Computed values

LaSF [P4/nmm] by DFT (r2SCAN) → calculated largest spacing between adjacent energy levels near the Fermi level 1.871 eV, calculated energy gap between occupied and unoccupied states 1.871 eV; vs experiment: band gap = 2.71 eV (powder, diffuse reflectance)
CsCo2S2 [I4/mmm] by DFT (LDA) → electronic density of states near the Fermi level (within about 0.2 eV) 0.851 states/eV per atom, DOS spin polarization near EF 32.22 %, maximum spin magnetic moment on a single atom 0.665 Bohr magnetons